DFT results

Task: estimate the r2SCAN+rVV10 result for barium selenate (I4₁/amd, no. 141).
Answer: mean atomic volume 17.4 Å^3/atom
Experimentally, BaSeO4 (Pnma) has a volume of 15.63 Å³/atom (293 K, diffraction).

Q: What does r²SCAN give for BaCaCu (P4/nmm, no. 129)?
A: The mean atomic volume is 33.8 Å^3/atom.

Task: estimate the PET-OMat-S (machine-learned potential) result for K₂YBiSe₄ (P2/m, no. 10).
Answer: mean atomic volume 30.5 Å^3/atom

Q: What does r2SCAN+SOC give for palmierite-type barium orthovanadate (at p = 8 GPa)?
A: The mean atomic volume is 14.6 Å^3/atom.
As measured, Ba3V2O8 (R-3m) at ambient pressure has a volume of 15.79 Å³/atom (diffraction).

Q: What does PBE0 give for Pb₆ZnS₂Se₅ (R3m, no. 160)?
A: The mean atomic volume is 35.1 Å^3/atom.

Q: What does GGA-PBEsol give for Rb4NbO4 (C2/m)?
A: The mean atomic volume is 22.9 Å^3/atom.

Q: What does GGA-PBEsol give for Cd3Hg3Se2Te4 (Cm) (+1.2% uniaxial strain along [010])?
A: The mean atomic volume is 32.4 Å^3/atom.

Task: estimate the LDA result for NbW (Fd-3m) (-3% uniaxial strain along [001]).
Answer: mean atomic volume 16.0 Å^3/atom